DFT results

According to SevenNet-0+D3(BJ) (machine-learned potential), HfSiO4 (P4/nbm, #125) has a heat of formation of -3.19 eV per atom. Experiment gives HfSiO4 (I41/amd) a formation enthalpy of -2050 kJ/mol (powder, 298 K, drop solution calorimetry).
At the PET-OMat-S (machine-learned potential) level, Sr2Ru4Si2AsP (Amm2) shows a modulus of rigidity (Hill average) of 62.81 GPa, an isotropic Young's modulus in the Voigt–Reuss–Hill (VRH) scheme of 148.8 GPa, a Γ-point frequency of the computational cell's topmost phonon branch of 392.2 1/cm, a mixing energy relative to SrRu2SiP and SrRu2SiAs in the I4mm structure of 0.427 meV per atom, a ν_VRH of 0.185 and an isotropic aggregate VP of 4.966 km/s.
According to PBEsol+DMFT, Ti2AlN (P63/mmc) (+0.5% biaxial strain in the (0001) plane) has a maximum dynamically screened moment of a d shell in the paramagnetic state of 0.093 μ_B, a maximum instantaneous local moment of a d shell of 1.553 μ_B and a quasiparticle mass enhancement 1/Z of 1.168.
According to DFT-r2SCAN, Cd2Zr2Zn (I4/mmm) has a density of states N(E) averaged over approximately EF ± 0.2 eV of 0.673 states/eV per atom, a direction-averaged ωp of 4.293 eV, a basal-plane Drude plasma energy ħω_p of 4.911 eV, an ωp ∥ c of 2.655 eV, a mean ρ0 × λ over crystal directions of 14.45 10⁻¹⁶ Ω m² and a (ρλ)_ab of 10.83 10⁻¹⁶ Ω m².
According to HSEsol, MnBaSi (P4/nmm, #129) has a computed bandgap of 0.00 eV.
At the rev-vdW-DF2 level, Ti2SSe3 (P-1) shows a heat of formation of -1.25 eV per atom.
At the PET-MAD-S 1.6+D3(BJ) (machine-learned potential) level, NOCl (P21/c, #14) shows a wavenumber of the lowest-lying optical phonon at the Brillouin zone centre (negative if imaginary) of 50.13 1/cm.
According to PET-OMat-S (machine-learned potential), MgCuAgSiSe4 (I-4, #82) has an elastic stiffness coefficient c44 of 26.03 GPa, a ν_VRH of 0.340, an isotropic aggregate VP of 4.162 km/s, a shear sound speed (polycrystalline) of 2.050 km/s and a θD from elastic constants of 237.3 K.
According to DFT-r2SCAN, WNb2Mo3 (Cmmm) has a resistivity ρ at 300 K of 5.9 uOhm cm.
At the r²SCAN50 level, Ca2LiAsO (P4/mmm, #123) (in the unit cell of LiCa2PO) shows a computed smallest valence-to-conduction band gap at the same k-point of 3.212 eV.
At the DFT-PBEsol level, BiY2SbSe6 (Pm, #6) (remark: doubtful) shows an εs of 31.0.
According to DFT-PBEsol, ScAg5 (P4/mmm) (remark: without LO-TO splitting) has an ω_max(Γ) of 203 1/cm.
At the HISS level, AuCa2 (I4/mmm, #139) (in the unit cell of Ca2Rh) shows an average Fermi velocity of 5.948 10⁵ m/s.
At the v2-sregTM level, PtMg2Sr (R3m, #160) shows a computed bandgap of 0.00 eV.
According to SCAN+rVV10, SrTiNiAs2 (I-4m2) has a V/N of 19.9 Å3/atom.
At the r²SCAN+D3(BJ) level, ClBr (P21/c, #14) shows a computed smallest valence-to-conduction band gap at the same k-point of 1.669 eV.
At the DFT-r2SCAN level, In2CoSc3 (P4/mmm, #123) (biaxial ε∥ = -1.2%, (110) plane) (remark: doubtful) shows a density of states N(E) averaged over approximately EF ± 0.2 eV of 0.326 states/eV per atom.
According to AM05, CaZrIr2 (P4/mmm) has a V/N of 18.4 Å3/atom.
According to DFT (LDA), S (P3221, #154) (uniaxial ε_[0001] = +1.5%, ε⊥ = 0) (remark: doubtful: it relaxed to a cell whose proportions differ from the given one's by over 8%; without LO-TO splitting) has an ω_max(Γ) of 487 1/cm. When unstrained S (orthorhombic (rhombic), Fddd) is measured, the highest zone-centre phonon is 473 cm⁻¹ (polycrystal, 300 K, Raman-active Ag internal mode, Raman scattering).
According to DFT-PBEsol, MgLaAg2Cu2 (P-3m1) (on the lattice of MgLaAg2Zn2) has a wavenumber of the lowest-lying optical phonon at the Brillouin zone centre (negative if imaginary) of 60.78 1/cm.
At the DFT-PBEsol level, BiZrLa (P4/nmm, #129) shows an elastic stiffness coefficient c33 of 125.8 GPa, an elastic stiffness coefficient c44 of 25.12 GPa, a ν_VRH of 0.335, an isotropic aggregate VP of 3.588 km/s, a shear sound speed (polycrystalline) of 1.788 km/s and a θD from elastic constants of 195.9 K.
According to DFT-r2SCAN, Co2GaSc (I4/mmm, #139) has a unit-cell parameter a of 4.176 Å, a c-axis lattice parameter of 5.905 Å, a mass density of 7.498 g cm⁻³, an average nearest-neighbor distance ⟨dNN⟩ of 2.557 Å and an average bond length from Ga to its 8 closest atoms of 2.557 Å.
At the LAK level, AuYS2 (R-3m, #166) shows a V/N of 27.5 Å3/atom.
According to SOGGA, Hg5SSeTe3 (R3m, #160) (ε_[0001] = +2%, uniaxial) (remark: without LO-TO splitting) has an ω_max(Γ) of 243 1/cm.